First-principles data

## NaCuSe in #129, (100) slab, 4.0 Å film
PBE+D4 results
remark: doubtful: it includes the strain energy of another functional's geometry
surface energy: 0.58 J/m²

## α-quartz silica in #152
DFT (r2SCAN) results
E_f: -3.02 eV atom⁻¹
measured: formation enthalpy = -910.6 kJ/mol, or -3.146 eV/atom (298.15 K, CODATA key value)

## In2GeSiO7 in Cm
DFT-PBEsol results
unit-cell parameter a: 6.600 Å
b-axis lattice constant: 8.770 Å
c: 4.848 Å

## ordered AlAs₀.₅Sb₀.₅ in #115, (100) slab, 14.8 Å film
HSEsol results
E_vac − E_CBM: 4.23 eV